We ran DFT-PBEsol on the Cu-Pt-Al compound CuPt₂Al (P3m1, no. 156) (at 10 GPa) and found that its lattice constant a is 2.732 Å, its lattice constant c is 8.321 Å, its density is 14.85 g/cm³, its mean distance to the nearest neighbour is 2.518 Å and its mean distance from the Cu site to its 12 nearest neighbours is 2.636 Å.
As measured, unstrained NbP (tetragonal, I41md) has a density of 6.5 g/cm³ (298 K). As measured, unstrained NbP (β, I41md) has a = 3.34, c = 11.408 Å. We ran DFT-PBEsol on NbP (I41md) (+1% biaxial strain in the (001) plane) and found that its lattice constant a is 3.352 Å, its lattice constant c is 11.19 Å, its density is 6.544 g/cm³, its mean distance to the nearest neighbour is 2.524 Å, its shortest distance from Nb to its first shell of neighbours is 2.524 Å and its longest distance from Nb to its first shell of neighbours is 2.539 Å.
When rhenium niobium telluride (ReNbTe₄) (P3m1, no. 156) (at 3 GPa) is calculated with rev-vdW-DF2, the lattice constant a is 3.534 Å, the lattice constant c is 13.31 Å, the density is 9.106 g/cm³, the mean distance to the nearest neighbour is 2.744 Å, the shortest distance from Nb to its first shell of neighbours is 2.776 Å and the longest distance from Nb to its first shell of neighbours is 2.780 Å.
Measurements on PtPb4 (P4/nbm) at ambient pressure find a = 6.695, c = 6.009 Å (X-ray diffraction). When the Pt-Pb compound PtPb₄ (P4/nbm, no. 125) (at 4.5 GPa) is calculated with DFT-PBEsol, the lattice constant a is 6.605 Å, the lattice constant c is 5.701 Å, the density is 13.67 g/cm³, the mean distance to the nearest neighbour is 2.856 Å, the shortest distance from Pb to its first shell of neighbours is 2.856 Å and the longest distance from Pb to its first shell of neighbours is 3.672 Å.
We ran DFT-PBE on the Ni-Cu-Sn compound Ni₃Cu₃Sn₂ (Pm, no. 6) (+3% biaxial strain in the (001) plane) and found that its lattice constant a is 4.818 Å, its lattice constant b is 4.446 Å, its lattice constant c is 5.270 Å, its density is 8.886 g/cm³, its mean distance to the nearest neighbour is 2.597 Å and its shortest distance from Sn to its first shell of neighbours is 2.616 Å.
We ran PBE+U on lithium chromium oxide (LiCr₃O₆) (P2, no. 3) and found that its lattice constant a is 5.160 Å, its lattice constant b is 8.695 Å, its lattice constant c is 5.308 Å and its β of the conventional cell is 109.7 °.
We ran DFT-PBEsol on rubidium lanthanum titanium oxide (RbLaTiO₄) (I4mm, no. 107) and found that its lattice constant a is 3.680 Å, its lattice constant c is 16.76 Å, its density is 4.920 g/cm³ and its mean distance to the nearest neighbour is 2.175 Å.
Experiment gives InP (P63mc) a = 4.142, c = 6.801 Å (nanostructure, X-ray diffraction). Experiment gives unstrained InP (cubic, F-43m) a density of 4.79 g/cm³. We ran DFT (r2SCAN) on wurtzite indium(III) phosphide (-1% uniaxial strain along [0001]) and found that its lattice constant a is 4.178 Å, its lattice constant c is 6.776 Å, its density is 4.726 g/cm³, its mean distance to the nearest neighbour is 2.552 Å, its shortest distance from In to its first shell of neighbours is 2.552 Å and its longest distance from In to its first shell of neighbours is 2.553 Å.
In the lab, unstrained BaSi2 (P6/mmm) shows a = 4.39, c = 4.83 Å (diffraction). In the lab, unstrained BaSi2 (orthorhombic BaSi2 type, Pnma) shows a density of 3.68 g/cm³. When barium silicide (P6/mmm, no. 191) (-1% uniaxial strain along [1-100]) is calculated with DFT-PBEsol, the lattice constant a is 4.081 Å, the lattice constant c is 5.016 Å, the density is 4.399 g/cm³, the mean distance to the nearest neighbour is 2.719 Å, the shortest distance from Ba to its first shell of neighbours is 3.426 Å and the longest distance from Ba to its first shell of neighbours is 3.460 Å.
We ran DFT-PBE on lead titanium tin oxide (PbTi₂SnO₆) (P4/mmm, no. 123) and found that its lattice constant a is 3.958 Å, its lattice constant c is 7.915 Å, its density is 6.932 g/cm³ and its mean distance to the nearest neighbour is 2.139 Å.
When lithium magnesium gallium oxide (LiMg₆GaO₈) (P4/mmm, no. 123) (+1% uniaxial strain along [110]) is calculated with DFT-PBE, the lattice constant a is 4.254 Å, the lattice constant c is 8.461 Å, the density is 3.802 g/cm³, the mean distance to the nearest neighbour is 2.040 Å, the shortest distance from O to its first shell of neighbours is 1.921 Å and the longest distance from O to its first shell of neighbours is 2.309 Å.
When unstrained Si3N4 (P63/m) is measured, the density is 3.2 g/cm³ (ceramic, hot-pressed, >95% Si3N4). When unstrained Si3N4 (β, P63/m) is measured, a = 7.586, c = 2.902 Å. We ran DFT-PBEsol on β-trisilicon tetranitride (+1.6% biaxial strain in the (0001) plane) and found that its lattice constant a is 7.749 Å, its lattice constant c is 2.893 Å, its density is 3.097 g/cm³, its mean distance to the nearest neighbour is 1.749 Å, its shortest distance from N to its first shell of neighbours is 1.748 Å and its longest distance from N to its first shell of neighbours is 1.761 Å.
When Rb3MgCo2F9 (P4/mmm) is calculated with PBE+U, the lattice constant a is 4.123 Å and the lattice constant c is 12.71 Å.
When silver cobalt oxide (AgCo₇O₈) (R3̄m, no. 166) is calculated with DFT-PBE, the lattice constant a is 5.886 Å, the lattice constant c is 15.61 Å, the density is 6.896 g/cm³, the mean distance to the nearest neighbour is 2.029 Å, the shortest distance from Ag to its first shell of neighbours is 2.375 Å and the longest distance from Ag to its first shell of neighbours is 2.375 Å.
We ran DFT-PBEsol on WSiC₂ (P3m1, no. 156) and found that its lattice constant a is 3.083 Å, its lattice constant c is 11.09 Å, its density is 8.581 g/cm³, its mean distance to the nearest neighbour is 1.922 Å, its shortest distance from W to its first shell of neighbours is 1.976 Å and its longest distance from W to its first shell of neighbours is 2.095 Å.
When hafnium niobium titanium oxide (Hf₂NbTiO₈) (P4̄2m, no. 111) (-0.8% uniaxial strain along [001]) is calculated with DFT-PBE, the lattice constant a is 5.100 Å, the lattice constant c is 4.972 Å, the density is 8.037 g/cm³, the mean distance to the nearest neighbour is 1.969 Å, the shortest distance from Nb to its first shell of neighbours is 2.002 Å and the longest distance from Nb to its first shell of neighbours is 2.002 Å.